First-principles data

- LaV₂BiO₆ (R32): DFT-HSE06 magnetic moment per atom 0.40 μB per atom
- Ge₅SiP₆ (Cm), uniaxial ε_[100] = +2.4%, ε_⊥ = 0: PBE+D3(BJ) (remark: doubtful: the gap is so narrow that the bands may be inverted) electron band mass 0.29 mₑ
- KPdS6I (P312): BLYP (remark: doubtful: it includes the strain energy of another functional's geometry) formation energy from the elements 0.18 eV atom⁻¹
- Hf3Mo3CN5 (P3m1): DFT-PBE V/N 11.0 Å³ per atom
- Sr₃VMnO₈ (R3m), under biaxial strain of +2% in the (0001) plane: DFT-PBEsol cell parameter a 5.646 angstrom, unit-cell parameter c 19.86 angstrom, density 4.514 g cm⁻³, average nearest-neighbour interatomic distance 1.873 angstrom, shortest V–neighbor distance in the first coordination shell 1.688 angstrom, longest V bond length in the first coordination shell 1.721 angstrom
- Mg₄SiGe (P4/mmm), -3% uniaxial strain parallel to [100]: DFT-PBE V/N 21.3 Å³ per atom
- ZrTi₂V₂N₅ (Immm), under biaxial strain of -0.5% in the (001) plane: SevenNet-l3i5 (machine-learned potential) V/N 9.6 Å³ per atom
- ScCu₂InO₄ (C2/m), under biaxial strain of -2% in the (001) plane: DFT (LDA) electron band mass 0.52 mₑ
- CrTaO4 (Pmn21), no spin: DFT-PBEsol theoretical band-gap energy 0.00 eV; vs experiment: CrTaO4 (alloy, P42/mnm): band gap = 2.82 eV (UV-vis diffuse reflectance)
- Ga₃As₂Sb (P3m1): PET-OMAD-S (machine-learned potential) elastic tensor component C44 30.79 GPa, ν_H 0.249, empirically predicted hardness H_V 5.147 GPa, longitudinal sound velocity v_l (polycrystalline) 4.340 km s⁻¹, aggregate shear-wave velocity V_S 2.510 km s⁻¹, Debye temperature from elastic wave velocities 285.2 K
- La₆Co₆As₁₇ (I4̄3m): DFT-PBE V/N 20.8 Å³ per atom
- corundum-type In₂O₃ (R3̄c), under biaxial strain of -1% in the (101̄0) plane: DFT-PBE (remark: doubtful) harmonic average of the effective mass of holes over crystal directions 1.732 mₑ
- Ga₄PAs₃ (R3m), uniaxial ε_[0001] = -4.5%, ε_⊥ = 0: DFT-PBE harmonic average of the effective mass of holes over crystal directions 0.139 mₑ, energy relative to the unstrained structure 21.74 meV per atom, uniaxial stress σ (positive in tension) -6.758 GPa
- Mg₂GeSiO₆ (R3): HSE06@PBE theoretical lowest direct bandgap 6.294 eV
- NaHgCl₃ (Pm3̄m): TPSS average DOS within approximately ±0.2 eV of the Fermi level 0.059 states/eV per atom
- Mg₄CGe (P4/mmm): DFT-PBEsol lowest Γ-point phonon frequency excluding acoustic modes (imaginary reported as negative) 102.9 cm^-1
- AuAg₅Cl₆ (R3): DFT-PBE V/N 27.3 Å³ per atom
- InAlPSb (R3m), -2% biaxial strain in the (0001) plane: CHGNet 0.3.0 (machine-learned potential) (remark: doubtful: it relaxed to a cell whose proportions differ from the given one's by over 8%) energy relative to the unstrained structure 3.011 meV per atom, direction-averaged in-plane stress σ_ip (positive for tension) -0.697 GPa
- In₃As₂Sb (Cm), ordered Cm structure with 50% unlike-atom pairs: DFT-r2SCAN E − E(Cm order, 44% unlike pairs) -4.494 meV per atom
- InSe, sheet, -1.2% uniaxial strain in its plane, at right angles to a shortest lattice vector: PET-OMAD-S (machine-learned potential) energy relative to the unstrained structure 0.685 meV per atom, uniaxial stress (tension positive) -0.540 N/m
- YScO₃ (P3m1): DFT-PBE harmonic average of the effective mass of holes over crystal directions 0.917 mₑ
- GeSiCSn (Pmm2): DFT-r2SCAN average DOS within approximately ±0.2 eV of the Fermi level 0.273 states/eV per atom, ⟨v_F⟩ 8.508 10⁵ m/s
- alpha-quartz-type CO₂, at 4 gigapascals: DFT-PBEsol density 3.466 g cm⁻³, average nearest-neighbour interatomic distance 1.389 angstrom, minimum pair distance r_min around C sites 1.389 angstrom; vs experiment: CO2 (dry ice, Pa-3) at ambient pressure: density = 1560 kg/m³
- α-LiAlO2 (R-3m), +1% biaxial strain in the (0001) plane: HSE06@PBE theoretical lowest direct bandgap 7.862 eV
- CaZrPt₄ (F4̄3m): DFT-PBE average DOS within approximately ±0.2 eV of the Fermi level 0.550 states/eV per atom
- HfMoN₂ (P4/nmm): MACE-MPA-0 (machine-learned potential) V/N 11.2 Å³ per atom
- Ba₆EuF₁₂Cl₂ (P6̄): PBE+U formation energy from the elements -4.03 eV atom⁻¹
- Ti2NbVO8 (Pmmm): SevenNet-0 (machine-learned potential) lowest Γ-point phonon frequency excluding acoustic modes (imaginary reported as negative) -160.7 cm^-1
- Ge₂TeSe (Pmc2₁), -3.6% uniaxial strain parallel to [100]: rev-vdW-DF2 cell parameter a 3.934 angstrom, unit-cell parameter b 4.604 angstrom, unit-cell parameter c 11.44 angstrom, density 5.638 g cm⁻³, average nearest-neighbour interatomic distance 2.626 angstrom, shortest Te–neighbor distance in the first coordination shell 2.758 angstrom
- YScAl₂N₄ (Pmm2): DFT-PBEsol longest N bond length in the first coordination shell 2.335 angstrom
- HfTaN₂ (P6̄m2): DFT-r2SCAN average DOS within approximately ±0.2 eV of the Fermi level 0.327 states/eV per atom
- IrNiRuSi₆ (Imm2): PET-OMat-S (machine-learned potential) compression modulus 161 GPa